Computed values

At the DFT-PBE level, V2BO4 [Imm2] (nonmagnetic calculation) shows an E_form of -2.2 eV/atom.

According to hybrid DFT (HSE06), marcasite-type OsP2 has a theoretical energy band gap of 1.4 eV. Experiment gives it a band gap of 1.13 eV (powder, 298 K, diffuse reflectance).

At the DFT (r2SCAN) level, YB4 [P4/mbm] (no spin) shows a theoretical energy band gap of 0.0 eV. Experiment gives YB4 (tetragonal, P4/mbm) a band gap of 0 eV (a metal, no gap).

At the DFT (r2SCAN) level, ScPtSi [Pnma] shows a magnetization M of 0.0 μ_B/atom.

At the DFT-PBEsol level, WBO4 [I41/amd] shows an average volume per atom of 9 Å3/atom.

According to DFT (r2SCAN), Lu2MoO6 [I-42m] has an average volume per atom of 14 Å3/atom.

At the DFT (r2SCAN) level, KF [Fm-3m] shows a density of 2.57 g/cm3 and a cohesive energy of 3.79 eV/atom. Measurements on KF (Fm-3m) find a density of 2.48 g/cm³ (carobbiite) and a cohesive energy of 731 kJ/mol (heats of formation).

At the PBE0 level, BeSiO3 [Aem2] shows a theoretical min. direct gap of 8.50 eV and a density of 2.67 g/cm3.

According to hybrid DFT (HSE06), magnesite (MgCO3) [R-3c] has a theoretical energy band gap of 7.2 eV.

According to G₀W₀@r2SCAN, BPO4 [Pc] has a min. Eg^dir (G0W0, r2SCAN start) of 11.15 eV and a minimum direct gap minus fundamental gap from G0W0 on top of r2SCAN of 0.23 eV.

According to DFT (r2SCAN), LiGdPb6 [P63/mmc] has an average volume per atom of 28 Å3/atom.

At the DFT (r2SCAN) level, CsPtF3 [Pm-3m] shows an E_form of -1.8 eV/atom.

At the DFT (r2SCAN) level, GdNb3Mo2H4 [P4/mmm] shows a magnetization M of 0.7 μ_B/atom.

At the DFT (r2SCAN) level, ZrFeCoAl [F-43m] shows an average volume per atom of 14 Å3/atom.

At the DFT (r2SCAN) level, Ti5MoSb2 [P-4m2] shows an average volume per atom of 17 Å3/atom.

According to DFT (r2SCAN), SrOsSi [P4/nmm] has a bulk modulus B of 32 GPa.

At the DFT (r2SCAN) level, K2NaInBr4 [P4/mmm] shows an E_form of -1.6 eV/atom.

At the DFT (r2SCAN) level, NaOsO3 [R-3c] shows an average volume per atom of 11 Å3/atom.

According to DFT (r2SCAN), delta-RbPbI3 has a magnetization M of 0.0 μ_B/atom.

At the isotropic Eliashberg theory in PBEsol level, CaRh6As4 [P-6m2] shows an isotropic Eliashberg Tc of 0.6 K.

At the DFT (r2SCAN) level, ThAl3 [I4/mmm] shows a density of 5.89 g/cm3, a cohesive energy of 4.33 eV/atom and a density of states at the Fermi energy of 0.539 per eV per atom. Experiment gives ThAl3 (hexagonal, P63/mmc) a density of 6.14 g/cm³ (powder, experimental density; X-ray density is identical).

At the r2SCAN+rVV10 level, Tl2Cd2Te3 [Imm2] shows a magnetization M of 0.0 μ_B/atom.

At the DFT (r2SCAN) level, Rb2Sn2O3 [R-3m] shows an average volume per atom of 23 Å3/atom. As measured, it has a volume of 23.07 Å³/atom (diffraction).

According to hybrid DFT (HSE06), ZnGe(PO4)2 [C2/m] has an E_form of -2.0 eV/atom.

At the r2SCAN+U level, ZnNiCo3O8 [Cm] shows an E_form of -1.0 eV/atom.

According to PBEsol, on the structure from r2SCAN, ZnTh2TiP2N8 [C2] has an optical dielectric constant ε∞ (PBEsol) of 8.85.

At the DFT (r2SCAN) level, Li2MnOS [P4/mmm] shows a magnetization M of 0.0 μ_B/atom.

At the r2SCAN+rVV10 level, AgOsBr6 [R-3] shows a theoretical min. direct gap of 0.43 eV.

According to r2SCAN+rVV10, Cs3Rb3Au2(N3)4 [P2/m] has an average volume per atom of 23 Å3/atom.

According to DFT (r2SCAN), ThMnB4 [Cmmm] has a bulk modulus B of 172 GPa.

According to DFT-PBE, 3R-AgNiO2 [R-3m] has an E_form of -0.6 eV/atom.

At the r2SCAN+U level, KPbVO4 [Cmcm] (nonmagnetic calculation) shows a density of 5.12 g/cm3.